Computed values

When Ga2VO4 (Imma) is calculated with r²SCAN+U+rVV10, the E_f is -2.18 eV per atom.
We ran DFT-r2SCAN on MnAl₂Si (P4₂/mnm, #136) and found that its E_f is -0.16 eV per atom.
When SrBi2Nb2O9 (Cmc21) is calculated with DFT-r2SCAN, the E_f is -2.50 eV per atom.
We ran DFT-HSE06 on MnSn(PO₄)₂ (P2₁/m, #11) and found that its E_f is -2.14 eV per atom.
We ran r²SCAN+rVV10 on Ge3TeSe2 (Cm) and found that its E_f is -0.13 eV per atom.
We ran DFT-r2SCAN on ScPd₂ (Fddd, #70) and found that its E_f is -0.86 eV per atom.
When CuAu-ordered Ga₂AsP is calculated with r²SCAN+rVV10, the E_f is -0.47 eV per atom.
We ran r²SCAN+rVV10 on FeAu₃In₂₀Se₃₂ (C2, #5) and found that its E_f is -0.59 eV per atom.
When Ag₂HgSiSe₃S (Cm, #8) is calculated with DFT-r2SCAN, the E_f is -0.34 eV per atom.
We ran r²SCAN+U on Mg3FeO4 (C2/m) and found that its E_f is -2.63 eV per atom.
We ran DFT-r2SCAN on PdAu₂Ga₃ (Pmc2₁, #26) and found that its E_f is -0.33 eV per atom.
We ran DFT-r2SCAN on Mn₂FeB₂ (P4/mbm, #127) and found that its E_f is -0.34 eV per atom.
We ran r²SCAN+U on Sr₁₆V₇WO₃₂ (P-1, #2) and found that its E_f is -3.00 eV per atom.
When YCoSn (Pnma) is calculated with r²SCAN+rVV10, the E_f is -0.52 eV per atom.
When Y₄Rh₇Sb₆ (Im-3m, #229) is calculated with DFT-r2SCAN, the E_f is -0.96 eV per atom.
We ran r²SCAN+rVV10 on LiScBr4 (P2/c) and found that its E_f is -1.88 eV per atom.
When Ba₂ScO₃F (Immm, #71) is calculated with DFT-r2SCAN, the E_f is -3.46 eV per atom.
When Tl2Te3 (C2/c) is calculated with r²SCAN+rVV10, the E_f is -0.23 eV per atom. Experimentally, Tl2Te3 (C2/c) has a formation enthalpy of -0.187 eV per atom (at 298 K, by electromotive force measurements).
When TlPd2Te3 (P-3m1) is calculated with r²SCAN+rVV10, the E_f is -0.40 eV per atom.
We ran HSE06+D3 on AgCd₂AlSe₄ (Pmn2₁, #31) and found that its E_f is -0.70 eV per atom.
We ran DFT-r2SCAN on CaCrF₄ (I4/mcm, #140) and found that its E_f is -3.50 eV per atom.
When CdI2-type hafnium(IV) telluride is calculated with r²SCAN+D4, the E_f is -0.99 eV per atom.
When SrPdCu (Imma, #74) is calculated with DFT-r2SCAN, the E_f is -0.36 eV per atom.
We ran DFT-r2SCAN on Ag2BeSiS4 (I-4) and found that its E_f is -0.67 eV per atom.
We ran DFT-r2SCAN on ZrTc (Pm-3m) and found that its E_f is -0.40 eV per atom.
When K₃W₂N₅ (I4₁, #80) is calculated with DFT-r2SCAN, the E_f is -0.63 eV per atom.
We ran r²SCAN+rVV10 on Bi₅Cu₄S₁₀ (C2/m, #12) and found that its E_f is -0.38 eV per atom.
When Gd₃LuMo₆O₂₄ (P1, #1) is calculated with DFT-r2SCAN, the E_f is -2.70 eV per atom.
We ran DFT-r2SCAN on Sr2MnSbO6 (I4/m) and found that its E_f is -2.48 eV per atom.
When stannite CCdTS (I-42m, #121) is calculated with r²SCAN+rVV10, the E_f is -0.53 eV per atom.
We ran r²SCAN+rVV10 on Na₂SbBr₅ (C2, #5) and found that its E_f is -1.19 eV per atom.
When In₂HfO₅ (Pnma, #62) is calculated with DFT-r2SCAN, the E_f is -2.47 eV per atom.